Ti3Ni3SiGe2 (P-62m, #189) | PET-OMat-S (machine-learned potential) | heat of formation: -0.7 eV atom⁻¹
ScTaO4 (C2/c, #15) | r²SCAN | ρ: 7.245 g/cm³ | average nearest-neighbor distance: 1.944 angstrom | lattice parameter a: 6.779 angstrom | unit cell dimension b: 10.62 angstrom | c: 4.944 angstrom | conventional unit cell angle β: 131.7 deg
ordered Zr0.25Ti0.75O2 (P-4m2, #115) | GGA-PBEsol | cell volume per atom: 12 Å³/atom
TaNbMo2 (Cmm2) | RPBE | theoretical bandgap energy: 0.0 eV
cubic KCdF3 (Pm-3m, #221), at 6 GPa | GLLB-SC (remark: doubtful) | hole effective mass (harmonic mean over directions): 0.661 m_0
SrPbTi2O6 (I-42m, #121), +2.25% biaxial strain in the (110) plane, other dimensions held | GGA-PBE | ΔE vs. the undeformed cell: 13.90 meV/atom | avg. in-plane stress (+ = tension): 7.910 GPa
Fe2BSb (P2_1, #4) | GGA-PBE | cell volume per atom: 14 Å³/atom
PdSi4 (Ccce) | GGA-PBEsol | heat of formation: -0.1 eV atom⁻¹
NaHF2 (R-3m) | r²SCAN | heat of formation: -2.4 eV atom⁻¹; vs measured: formation enthalpy = -920.5 kJ/mol (298.15 K, evaluated thermochemical table)
rutile MoO2 (P42/mnm) | GGA-PBE | magnetization M: 0.7 Bohr magnetons per atom
Pb5HgSTe5 (Cm, #8) | GLLB-SC | electron effective mass: 0.33 m_0
Al2NbSbO8 (Cm, #8) | GGA-PBEsol | K0: 178 GPa
Ag3CuI4 (P-43m, #215), +1.6% biaxial strain in the (110) plane | HSE03 | theoretical bandgap energy: 2.2 eV
LiGaVS4 (Imma, #74), +3% biaxial strain in the (100) plane | GGA-PBEsol | longest center-to-vertex distance in the S coordination polyhedron: 2.562 angstrom | ε⊥ (normal to the (100) plane): -3.405 %
Ni2AuPb (Fm-3m, #225), on the lattice of Ni2AuSn | BLYP | theoretical bandgap energy: 0.0 eV
ordered AlAs0.25Sb0.75 (Cmmm, #65), at 2 GPa | LDA | cell volume per atom: 20 Å³/atom
ZrSnSe4, sheet, +1% uniaxial strain along a shortest lattice vector, other dimensions held | WC | work function: 6.0 eV
InGaNSb (R3m, #160), +0.8% biaxial strain in the (10-10) plane | GGA-PBE | cell volume per atom: 23 Å³/atom
ordered AlAs0.5P0.5 (R3m, #160) | GGA-PBEsol | cell volume per atom: 22 Å³/atom
ordered Mg0.25Zn0.75Te (I-42m, #121), +0.8% uniaxial strain along [110] | PET-MAD-S 1.6 (machine-learned potential) | cell volume per atom: 30 Å³/atom
ε-Mn4N | GGA-PBEsol (remark: doubtful) | magnetization M: 0.3 Bohr magnetons per atom; vs measured: saturation moment per atom = 0.24 μB
GaSe, 2D sheet | GGA-PBE | ionisation energy: 5.8 eV
ordered Ta0.5Nb0.5N (P-6m2, #187) | GGA-PBEsol | heat of formation: -1.3 eV atom⁻¹
GeBiSb3Te7 (P3m1), -3.6% biaxial strain in the (0001) plane | rev-vdW-DF2 | ε⊥ (normal to the (0001) plane): 4.029 %